{"compound": "CoNb", "space_group": "P4/mmm", "method": "PBEsol+DMFT", "calculated band gap [eV]": 0.00}
{"compound": "Ir₄Cu₃Ge₂", "space_group": "P3̄m1", "system": "fixed Cu₃Co₄Ge₂ cell", "method": "MACE-MPA-0 (machine-learned potential)", "lowest optical phonon at the zone centre (negative if imaginary) [cm⁻¹]": 100.2}
{"compound": "Ag₃Pt", "space_group": "Pm3̄m", "method": "DFT-r2SCAN", "mean Fermi velocity [10⁵ m/s]": 9.449}
{"compound": "RhCoP", "space_group": "P4/nmm", "method": "DFT-r2SCAN", "volume [Å³ per atom]": 11.8}
{"compound": "Pd2In3", "space_group": "P-3m1", "method": "rVV10", "calculated band gap [eV]": 0.00}
{"compound": "wurtzite BAs", "space_group": "P63mc", "method": "DFT-PBEsol", "mean lattice thermal conductivity at 300 K [W/(m K)]": 927.1, "lattice thermal conductivity across the c axis at 300 K [W/(m K)]": 989.6, "lattice thermal conductivity along the c axis at 300 K [W/(m K)]": 802.2, "mean lattice thermal conductivity at 300 K with a single isotope of each element [W/(m K)]": 1052, "lab value": "BAs (zincblende, F-43m): thermal conductivity 1260 W/(m K) (single crystal, 298 K, isotopically pure 10B, highest of many spots, time-domain thermoreflectance), thermal conductivity 1000 W/(m K) (single crystal, grown by chemical vapor transport)"}
{"compound": "VLiI₃", "space_group": "P6₃/mmc", "method": "DFT-r2SCAN", "remark": "not the ground state", "volume [Å³ per atom]": 37.3}
{"compound": "Ni₂ScYMg", "space_group": "I4̄m2", "method": "DFT-HSE06", "density of states within about 0.2 eV of the Fermi level [states/eV per atom]": 0.588}
{"compound": "MoCr2Al", "space_group": "Fm-3m", "method": "PET-OMat-S (machine-learned potential)", "shear modulus (Hill average) [GPa]": 103.9, "Young's modulus (Hill average) [GPa]": 253.9, "elastic constant C11 [GPa]": 273.4, "elastic constant C12 [GPa]": 91.88, "elastic constant C44 [GPa]": 113.7, "Poisson's ratio (Hill average)": 0.222}
{"compound": "Cu₂Y₂Zn₂As₃P", "space_group": "Cm", "system": "(001) biaxial strain, ε = -1%", "method": "r2SCANh+SOC", "volume [Å³ per atom]": 18.8}
{"compound": "VPt", "space_group": "Pm-3m", "method": "LDA+SOC", "calculated band gap [eV]": 0.00}
{"compound": "ordered Sn₀.₅Ge₂.₅N₄", "space_group": "F4̄3m", "method": "PET-MAD-S 1.6 (machine-learned potential)", "remark": "without LO-TO splitting", "highest zone-center phonon frequency [cm⁻¹]": 927}
{"compound": "B2 cobalt monosilicide", "system": "uniaxial strain ∥ [001]: +1%, transverse dimensions constant", "method": "DFT-r2SCAN", "remark": "without LO-TO splitting", "highest zone-center phonon frequency [cm⁻¹]": 285, "lab value": "unstrained CoSi (B20 cubic, P213): highest zone-centre phonon 423.4 cm⁻¹ (single crystal, 40 K, inelastic neutron scattering)"}
{"compound": "ScGaSb2S6", "space_group": "Pm", "method": "DFT-r2SCAN", "remark": "doubtful: it relaxed to a cell whose proportions differ from the given one's by over 8%", "volume [Å³ per atom]": 26.1}
{"compound": "InCoIrTi", "space_group": "F4̄3m", "method": "optB88-vdW+SOC", "net magnetic moment [μB per atom]": 0.25}
{"compound": "Li₂NaKSe₂", "space_group": "P4mm", "method": "DFT-PBEsol", "calculated smallest direct gap [eV]": 2.198}
{"compound": "SnCa₃Se₄", "space_group": "P4/mmm", "system": "(001) biaxial strain, ε = -2.4%", "method": "TASK", "calculated band gap [eV]": 0.73}
{"compound": "Pd5Au", "space_group": "P4/mmm", "method": "DFT-HSE06", "remark": "doubtful: it relaxed to a cell whose proportions differ from the given one's by over 8%", "density of states within about 0.2 eV of the Fermi level [states/eV per atom]": 0.830}
{"compound": "AcMgGeBr", "space_group": "R3̄m", "method": "vdW-DF2", "remark": "without LO-TO splitting", "highest zone-center phonon frequency [cm⁻¹]": 251}
{"compound": "RhMoV₂", "space_group": "Fm3̄m", "method": "PBEsol+SOC", "remark": "doubtful", "mean Fermi velocity [10⁵ m/s]": 2.471}
{"compound": "tetragonal lead titanium oxide", "method": "DFT-r2SCAN", "volume [Å³ per atom]": 13.2, "lab value": "volume 12.62 Å³/atom (298 K, diffraction)"}
{"compound": "Cd4S3Se", "space_group": "I4/mmm", "system": "+2% uniaxial strain along [100]", "method": "DFT-PBEsol", "lowest optical phonon at the zone centre (negative if imaginary) [cm⁻¹]": 37.19}
{"compound": "B₃NP₂", "space_group": "Imm2", "system": "+1.2% strain applied along the [001] axis", "method": "DFT-r2SCAN", "lowest optical phonon at the zone centre (negative if imaginary) [cm⁻¹]": 309.4, "mean lattice thermal conductivity at 300 K [W/(m K)]": 90.98, "mean lattice thermal conductivity at 300 K with a single isotope of each element [W/(m K)]": 95.67}
{"compound": "barium nickel trioxide", "space_group": "P6₃mc", "system": "(0001) biaxial strain, ε = -1%", "method": "DFT-PBEsol", "volume [Å³ per atom]": 12.7, "lab value": "unstrained BaNiO3 (P63mc): volume 13.20 Å³/atom (diffraction)"}